| Formula | Symmetry | System | Method | Remark | Result | experimental value |
|---|---|---|---|---|---|---|
| FeNi$_2$Ag | R$\bar{3}$m, #166 | - | DFT-PBEsol | - | mean atomic volume 12.3 Å3/atom | - |
| Sr$_4$H$_5$F$_3$ | P$\bar{4}$3m, #215 | - | DFT-PBEsol | - | hole effective mass m$_h$* harmonically averaged over directions 0.999 m_e; G$_{VRH}$ 29.82 GPa; E$_{Hill}$ 74.65 GPa; frequency of the highest optical mode at Γ in the computed cell 951.9 cm-1; mixing energy relative to SrF$_2$ and SrH$_2$ in the Fm$\bar{3}$m structure 1.327 meV atom⁻¹; ν$_{VRH}$ 0.252 | - |
| MgZnGe$_2$P$_4$ | I$\bar{4}$, #82 | - | DFT-PBEsol | without LO-TO splitting | highest phonon wavenumber at q = 0 (without LO–TO splitting) 398 cm-1 | - |
| HfCu$_3$S$_4$ | P$\bar{4}$3m, #215 | - | DFT (LDA) | - | density of states within about 0.4 eV of the Fermi energy 0.729 states/eV per atom | - |
| Ga$_8$As$_5$Sb$_3$ | R3m, #160 | lattice parameters set to Al$_8$As$_5$Sb$_3$ values | HISS | - | calculated E$_{gap}$ 0.40 eV | - |
| MgCdZn2O4 | Pmm2 | - | vdW-DF2 | - | calculated E$_g$ (direct) 0.816 eV | - |
| VSn | R$\bar{3}$m, #166 | - | DFT (r2SCAN) | - | bulk resistivity × MFP, basal plane 10.93 10⁻¹⁶ Ω m²; ρλ product along [001] 8.586 10⁻¹⁶ Ω m²; E − E(P6/mmm) 421.5 meV atom⁻¹ | - |
| NaBHfO$_4$ | I$\bar{4}$, #82 | lattice parameters set to NaBTiO$_4$ values | DFT (r2SCAN) | - | calculated E$_g$ (direct) 5.373 eV | - |
| Li$_4$NCl | R$\bar{3}$m, #166 | - | PET-OMat-S (machine-learned potential) | - | average κ$_L$ at 300 K 2.477 W/(m·K); lattice thermal conductivity perpendicular to the c axis at 300 K 2.803 W/(m·K); lattice thermal conductivity κ$_L$ along c at 300 K 1.826 W/(m·K); orientation-averaged phonon thermal conductivity at 300 K for isotopically pure material 2.499 W/(m·K) | - |
| alpha-zinc pyrovanadate | - | under biaxial strain of +2% in the (001) plane | PET-OMAD-S (machine-learned potential) | - | mean atomic volume 13.6 Å3/atom | unstrained Zn2V2O7 (C2/m): volume 12.71 Å³/atom (diffraction) |
| ZrPtPd$_2$ | Cmcm, #63 | - | SOGGA | - | formation energy from the elements -0.92 eV/atom | - |
| Be$_3$Hg$_2$ZnS$_6$ | P3m1, #156 | - | DFT-PBEsol | - | B$_0$ 75 GPa | - |
| HfPd6Cd | P4/mmm | - | DFT-PBEsol | - | lowest ω$_{opt}$(Γ) (< 0 if imaginary) 93.37 cm-1 | - |
| V$_2$MoTe$_6$ | C2/m, #12 | - | HSE06+D3(BJ) | - | mean atomic volume 22.6 Å3/atom | - |
| SrCdO2 | P4/mmm, No. 123 | - | DFT-PBEsol | - | mean atomic volume 15.6 Å3/atom | - |
| MoB | I41/amd | - | optB86b-vdW | - | mean atomic volume 10.3 Å3/atom | volume 10.23 Å³/atom (diffraction) |
| InGeGaTe3 | Fmm2 | - | HISS | - | calculated E$_{gap}$ 0.00 eV | - |
| Sc$_2$S | P4/nmm, #129 | - | MACE-MPA-0 (machine-learned potential) | - | mean atomic volume 20.4 Å3/atom | - |
| titanium ditelluride (TiTe$_2$) | Fd$\bar{3}$m, #227 | - | DFT-PBEsol | - | mean atomic volume 26.3 Å3/atom | TiTe2 (P-3m1): volume 26.76 Å³/atom (diffraction) |
| BaSrAlGe | Amm2 | - | PET-OMat-S (machine-learned potential) | - | mean atomic volume 33.7 Å3/atom | - |
| Cs$_2$Sb$_2$STe$_2$Se | P1, #1 | - | DFT (r2SCAN) | - | mean atomic volume 43.4 Å3/atom | - |
| Cs4AgI3 | Cmmm | at 8 GPa | AM05 | - | mean atomic volume 37.3 Å3/atom | - |
| Ag$_2$PbSnCl$_6$ | R3, #146 | - | DFT (LDA) | - | formation energy from the elements -0.93 eV/atom | - |
| HgCu$_2$Bi | Pmmn, #59 | - | DFT-PBEsol | - | B$_0$ 86 GPa | - |
| MgNi$_2$Sb | Fm$\bar{3}$m, #225 | - | hybrid DFT (HSE06) | - | density of states within about 0.2 eV of the Fermi energy 0.287 states/eV per atom; mean magnitude of the group velocity on the Fermi surface 8.973 10⁵ m/s | - |
| HfAuAl | P$\bar{6}$m2, #187 | - | hybrid DFT (HSE06) | - | formation energy from the elements -0.59 eV/atom | - |
| Mg2SO | Cmmm | - | MACE-MPA-0 (machine-learned potential) | - | mean atomic volume 18.0 Å3/atom | - |
| GaAl4P5 | I-4 | +0.5% biaxial strain in the (110) plane | hybrid DFT (HSE06) | - | calculated E$_{gap}$ 2.24 eV | - |
| Ba$_2$SiGeO$_6$ | Fm$\bar{3}$m, #225 | - | DFT (r2SCAN) | doubtful | low-frequency dielectric constant 58.0 | - |
| thallium bismuth sulfide (TlBiS$_2$) | R$\bar{3}$m, #166 | 0.5 GPa | hybrid DFT (HSE06) | - | calculated E$_{gap}$ 0.87 eV | TlBiS2 (R-3m) at ambient pressure: band gap 0.4 eV |
| KIrS$_2$ | R$\bar{3}$m, #166 | - | DFT (r2SCAN) | - | cell length a 3.708 Å; cell length c 20.12 Å; D$_{calc}$ 6.145 g/cc; mean nearest-neighbor separation 2.585 Å | - |
| ZrTeHBr | R3m | on the lattice of ZrTeHI | DD-RSH-CAM | - | calculated E$_g$ (direct) 2.567 eV | - |